DFT results

Calculations on Cu2P (space group Fm-3m, No. 225) with r2SCAN meta-GGA yield a formation energy from the elements of -0.12 eV atom⁻¹.
With band alignment in G0W0 (on r2SCAN's bands), we obtain for Tl8Al4Si2Te3Se11(01-1) (space group P1, No. 1) a G₀W₀ ionisation potential (IP) of 5.31 eV and a G0W0 electron affinity of the most stable surface of 2.87 eV.
With r2SCAN meta-GGA, we obtain for ThCoGe2(131) (space group Cmcm, No. 63) (treated as non-magnetic) a workfunction of 3.95 eV.
Calculations on CsRbSmYS4 (space group Pmma, No. 51) with the Hubbard-I limit (on PBEsol, with multiplets scaled to measurement) yield a valency of the f-element ion within the Hubbard-I approximation of 3 and a VB → f electron transfer energy in the Hubbard-I limit of 2.7 eV.
Calculations on MoNiPd(102) (space group Pmmn, No. 59) (treated as non-magnetic) with r2SCAN meta-GGA yield a workfunction of 4.94 eV.
With r2SCAN+rVV10, we obtain for AgAlS2 (space group P-4m2) a formation energy from the elements of -0.86 eV atom⁻¹.
With HSE06 hybrid DFT, we obtain for ZnInSnN3 (space group Cc, No. 9) a calculated minimum direct energy gap of 1.06 eV and a calculated Eg (with SOC) of 1.06 eV.
With DFT-LDA, we obtain for La2SbTe (space group R-3m, No. 166) a formation energy from the elements of -1.47 eV atom⁻¹.
Calculations on MgTcO4F (space group C2/c, No. 15) with r2SCAN+rVV10 yield a formation energy from the elements of -2.22 eV atom⁻¹.
With r2SCANh, we obtain for W4PoTe11O48 (space group P-1, No. 2) a magnetic moment of 0.00 μB/atom.
Calculations on CsRbPdGe2(102) (space group Pmma, No. 51) with r2SCAN+rVV10 yield a workfunction of 2.17 eV.
Calculations on Sr3CuO2(O2)2 (space group P21/c, No. 14) with r2SCAN+U yield a ρ of 4.79 g/cm3 and an energy above the convex hull of competing phases of 20 meV per atom.